Calculated properties

[DFT (PBE)] In2AlGaO6 [R3, no. 146], ε_biax = -1.2% in the (0001) plane: lattice constant a = 5.227 Å, lattice constant c = 14.08 Å, density = 6.315 g/cm³, mean distance to the nearest neighbour = 1.985 Å, shortest distance from In to its first shell of neighbours = 2.090 Å, longest distance from In to its first shell of neighbours = 2.296 Å
[DFT (PBEsol)] SrAgSF [P4/nmm], -3.6% uniaxial strain along [001]: lattice constant a = 4.087 Å, lattice constant c = 8.593 Å, density = 5.705 g/cm³, mean distance to the nearest neighbour = 2.544 Å, shortest distance from F to its first shell of neighbours = 2.458 Å, longest distance from F to its first shell of neighbours = 2.458 Å; vs experimental value: unstrained SrAgSF (P4/nmm): a = 4.059 Å
[DFT (PBE)] ordered PtGe0.5Si0.5 [Pmc2_1, no. 26]: lattice constant a = 3.700 Å, lattice constant b = 6.083 Å, lattice constant c = 5.744 Å, density = 12.61 g/cm³, mean distance to the nearest neighbour = 2.449 Å
[DFT (PBE)] Cr10BSi6 [P-31m]: lattice constant a = 6.956 Å, lattice constant c = 4.677 Å
[DFT (PBE)] K5BaCrAs4 [Cc, no. 9]: lattice constant a = 10.26 Å, lattice constant b = 17.99 Å, lattice constant c = 8.083 Å, β of the conventional cell = 91.60 °
[DFT (PBE)] ZrCo6Ge6 [P6/mmm, no. 191], ε_biax = -1.5% in the (0001) plane: lattice constant a = 4.992 Å, lattice constant c = 7.842 Å, density = 8.640 g/cm³, mean distance to the nearest neighbour = 2.462 Å, shortest distance from Ge to its first shell of neighbours = 2.431 Å, longest distance from Ge to its first shell of neighbours = 2.666 Å; vs experimental value: unstrained ZrCo6Ge6 (P6/mmm): a = 5.061, c = 7.808 Å (diffraction), density = 8.45 g/cm³
[DFT (PBE)] Co2CuAl3 [C2/m, no. 12], ε_biax = -1.2% in the (001) plane: lattice constant a = 10.98 Å, lattice constant b = 2.706 Å, lattice constant c = 5.107 Å, density = 5.787 g/cm³, mean distance to the nearest neighbour = 2.474 Å, shortest distance from Al to its first shell of neighbours = 2.449 Å
[DFT (PBEsol)] BaAg2O2 [I41/amd], +1% biaxial strain in the (110) plane: lattice constant a = 5.808 Å, lattice constant c = 10.88 Å, density = 6.974 g/cm³, mean distance to the nearest neighbour = 2.172 Å, shortest distance from Ag to its first shell of neighbours = 2.061 Å, longest distance from Ag to its first shell of neighbours = 2.061 Å
[DFT (PBE)] Co3NiCu2 [Cm, no. 8]: lattice constant a = 13.14 Å, lattice constant b = 2.504 Å, lattice constant c = 4.348 Å, density = 8.916 g/cm³, mean distance to the nearest neighbour = 2.448 Å, β of the conventional cell = 109.3 °
[DFT (PBE)] Ni6MnO8 [R-3m, no. 166], ε_biax = -0.5% in the (0001) plane: lattice constant a = 5.894 Å, lattice constant c = 14.42 Å, density = 6.146 g/cm³, mean distance to the nearest neighbour = 2.006 Å, shortest distance from Ni to its first shell of neighbours = 2.082 Å, longest distance from Ni to its first shell of neighbours = 2.094 Å
[DFT-LDA] CsHgSbSe3 [Cmc21], -2% biaxial strain in the (100) plane: lattice constant a = 4.275 Å, lattice constant b = 14.94 Å, lattice constant c = 10.88 Å, density = 6.617 g/cm³, mean distance to the nearest neighbour = 2.780 Å, shortest distance from Cs to its first shell of neighbours = 3.472 Å
[PBE+U] Cs2Sb2Fe2O7 [P-3m1, no. 164]: lattice constant a = 6.012 Å, lattice constant c = 9.174 Å